Computed values

Crystal & Symmetry & Method & Remark & Volume [Å3/atom] & experimental value \\
\hline
GaAl$_3$B$_2$P$_6$ & Cm, monoclinic & PET-OMat-S (machine-learned potential) & - & 18 & - \\
TiPBr & P3m1, trigonal & r²SCAN+D3(BJ) & - & 22 & - \\
NbS$_2$ & P6$_3$/mmc, hexagonal & PBE+D3(BJ) & - & 18 & - \\
BiSbTe$_3$ & C2/m, monoclinic & vdW-DF-C09 & - & 33 & - \\
Ga$_6$PN$_5$ & P31m, trigonal & PBEsol & - & 13 & - \\
Al$_6$P$_4$SbAs & Cm, monoclinic & PBE+D3(BJ) & - & 22 & - \\
FeCoB$_2$ & Amm2, orthorhombic & SevenNet-l3i5 (machine-learned potential) & - & 8 & - \\
SrHfSb$_6$ & P4/mmm, tetragonal & PET-OMat-S (machine-learned potential) & - & 27 & - \\
AlPb & P4/mmm, tetragonal & PBEsol & - & 24 & - \\
WMoSe4 & C2/m & r²SCAN+rVV10 & - & 21 & - \\
Ti$_2$TaNbCo$_{12}$ & I4/mmm, tetragonal & PBE & - & 12 & - \\
InP & - & PBE & - & 26 & volume = 25.41 Å³/atom (diffraction) \\
Y3GaO6 & R3 & PBEsol & - & 13 & - \\
Mo & - & PBEsol & - & 15 & volume = 15.59 Å³/atom (diffraction) \\
ordered Sn$_{0.1875}$Si$_{0.125}$Ge$_{0.6875}$ & Pm, monoclinic & r²SCAN & - & 25 & - \\
Pb$_2$FeTaO$_6$ & Fm$\bar{3}$m, cubic & PBEsol & not the ground state & 13 & - \\
CdInGaO$_4$ & R3m, rhombohedral & MACE-MPA-0 (machine-learned potential) & - & 13 & - \\
alpha-NaVO3 & C2/c & MACE-MPA-0 (machine-learned potential) & - & 15 & NaVO3 (Cc): volume = 13.74 Å³/atom (diffraction) \\
W3Al & Immm & PET-MAD-S 1.6 (machine-learned potential) & - & 16 & - \\
La$_2$LuAlO$_6$ & C2/m, monoclinic & SevenNet-0 (machine-learned potential) & - & 13 & - \\
Nb$_3$VC$_2$N$_2$ & P$\bar{6}$m2, hexagonal & PET-MAD-S 1.6 (machine-learned potential) & - & 12 & - \\
Hf2Te3Se & P3m1 & PBE+D3(BJ) & - & 28 & - \\
HfZr$_2$N$_3$ & P$\bar{3}$m1, trigonal & PBE & - & 12 & - \\
V$_3$Cr$_3$Si$_2$ & R32, rhombohedral & SevenNet-0 (machine-learned potential) & - & 12 & - \\
PdPtSTe & R3m, rhombohedral & optB88-vdW & - & 21 & - \\
V$_4$GaS$_8$ & F$\bar{4}$3m, cubic & PBEsol & - & 17 & volume = 17.34 Å³/atom (diffraction) \\
Ba$_4$HF$_3$Cl$_4$ & I$\bar{4}$2m, tetragonal & PBE & - & 24 & - \\
GaAl$_2$P$_3$ & Imm2, orthorhombic & r²SCAN & - & 20 & - \\
L11 PtPd & - & PET-OMAD-S (machine-learned potential) & - & 15 & - \\
ordered Al$_{0.5}$Ga$_{0.5}$As & Cm, monoclinic & PBEsol & - & 23 & - \\
AlCu & C2/m & PBEsol & - & 13 & - \\
NaSnBi$_2$ & P4/mmm, tetragonal & PBEsol & - & 28 & - \\